Q: What does r²SCAN give for orthorhombic Ra₃CaO₄ in Cmmm?
A: The calculated direct band gap is 1.961 eV.

Q: What does r²SCAN give for NbPO5 in P4/nmm (-0.8% biaxial strain in the (100) plane)?
A: The E_strained − E_unstrained is 1.238 meV/atom and the average in-plane stress (tensile positive) is -2.090 GPa.

Task: estimate the HSE06 result for Ti2TaWN2 in P4mm.
Answer: atomic volume 12.2 Å³/atom

Experiment gives unstrained MgSiN2 (wurtzite-type superstructure, orthorhombic, Pna21) a band gap of 5.6 eV (powder, X-ray absorption and emission spectroscopy).
Q: What does vdW-DF2 give for chalcopyrite magnesium silicon nitride (under biaxial strain of +1% in the (001) plane)?
A: The calculated energy gap is 3.86 eV.